Calculations on fcc iron in Fm-3m with DFT-PBEsol (remark: not the ground state; doubtful) yield a polycrystalline longitudinal sound velocity of 7.667 km/s, a polycrystalline shear wave velocity of 4.490 km/s and a Debye temperature from elastic wave velocities of 690.6 K. When Fe (Im-3m) is measured, the longitudinal speed of sound is 5950 m/s, or 5.95 km/s (polycrystal, electrolytic) and the transverse speed of sound is 3.24 km/s (polycrystal, 295 K). When Fe (α, Im-3m) is measured, the Debye temperature is 460 K (calorimetric, specific heat).

With DFT-PBE, we obtain for NaLiGe$_{2}$ in C2 a ρ of 3.455 g/cm3, a mean NN distance of 2.679 Å, a unit-cell edge length a of 10.10 Å, a lattice parameter b of 5.175 Å, a lattice parameter c of 9.754 Å and an interaxial angle β in the conventional cell of 97.61 degrees.

Calculations on As$_{2}$SiO$_{5}$ in Cmc2$_{1}$ with DFT-PBE yield a ρ of 3.473 g/cm3, a mean NN distance of 1.728 Å, a unit-cell edge length a of 18.14 Å, a lattice parameter c of 5.400 Å and an avg. NN distance at the As site (5 neighbors) of 2.249 Å.

With PBEsol+U, we obtain for Sr3VMnO8 in R3m a maximum spin magnetic moment on a single atom of 1.612 μ_B.

Calculations on AuYTe$_{2}$ in R3m with DFT-PBE yield a ΔE$_{f}$ of -0.75 eV/atom.

Calculations on Al$_{2}$PSb in P3m1 (lattice fixed to that of Al$_{2}$AsSb) with DFT-PBE yield a softest optical mode frequency at q = 0 (negative if unstable) of 73.08 cm^-1.

With HSE06@PBE, we obtain for SnGe2Si3N8 in Pm (-3% uniaxial strain along [100]) a computed E$_{g}$^dir of 4.107 eV.

Calculations on dilead molybdate in C2/m with PET-OMat-S (machine-learned potential) yield a cell volume per atom of 18.4 Å3/atom. In the lab, it shows a volume of 17.19 Å³/atom (293 K, diffraction).

With MACE-MPA-0 (machine-learned potential), we obtain for In$_{2}$GaAlS$_{6}$ in Cm a softest optical mode frequency at q = 0 (negative if unstable) of 48.08 cm^-1.

Calculations on RbN$_{2}$ in I4/mmm (+1.5% biaxial (100) strain at constant perpendicular cell length) with DFT-PBEsol yield a softest optical mode frequency at q = 0 (negative if unstable) of 157.7 cm^-1.

With DFT (LDA), we obtain for AlGaB$_{4}$N$_{6}$ in Pm (-3% (001) biaxial strain) a computed energy band gap of 2.28 eV.

With DFT-PBEsol, we obtain for MnGa4 in Im-3m (+1.2% biaxial strain in the (001) plane) a cell volume per atom of 17.1 Å3/atom.